LAK run on TiPdNiGa in F-43m finished: mean atomic volume = 14.4 Å³/atom
TPSS run on delafossite CuScO2 in R-3m, (0001) plane strained biaxially by +3% finished: mean atomic volume = 13.6 Å³/atom [observed: unstrained CuScO2 (R-3m): volume = 12.75 Å³/atom (diffraction)]
HISS run on Au6TaMg in P4/mmm finished: mean atomic volume = 17.5 Å³/atom
r²SCAN run on Y8Te3 in C2/m, (100) plane strained biaxially by +2% finished: mean atomic volume = 30.8 Å³/atom
r²SCAN run on GaCoU in P-62m (remark: doubtful) finished: mean atomic volume = 16.6 Å³/atom
r2SCAN+D3(BJ) run on ZrWTa2Se8 in P-6m2 finished: mean atomic volume = 22.6 Å³/atom
PET-OMat-S (machine-learned potential) run on Ti3Te4 in C2/m, at 4.5 GPa finished: mean atomic volume = 22.7 Å³/atom
MACE-MPA-0+D3(BJ) (machine-learned potential) run on ordered Cd0.25Hg0.75S in P-43m, (110) plane strained biaxially by +1.5% finished: mean atomic volume = 26.2 Å³/atom
GGA-PBEsol run on Mo5NbTi in Fmm2, -0.5% strain applied along the [010] axis finished: mean atomic volume = 15.7 Å³/atom
HSE run on Ca4N2Se in Cmcm, at 5 GPa finished: mean atomic volume = 18.6 Å³/atom
vdW-DF-cx run on Sr2TeSe2 in I4/mmm, at 4 GPa finished: mean atomic volume = 27.6 Å³/atom
PET-MAD-S 1.6 (machine-learned potential) run on HfZnLaAs3 in P21/m, -1.2% strain applied along the [001] axis finished: mean atomic volume = 22.9 Å³/atom
N12 run on Ir3FeHf2 in Cmmm, -0.75% strain applied along the [001] axis finished: mean atomic volume = 15.3 Å³/atom
r²SCAN run on NbY3O7 in Pnma finished: mean atomic volume = 13.2 Å³/atom
PET-OMat-S (machine-learned potential) run on CoV11 in Immm, +2.4% strain applied along the [001] axis finished: mean atomic volume = 13.1 Å³/atom
r2SCAN+D3(BJ) run on Al2Ca2Se5 in P-3m1 finished: mean atomic volume = 25.6 Å³/atom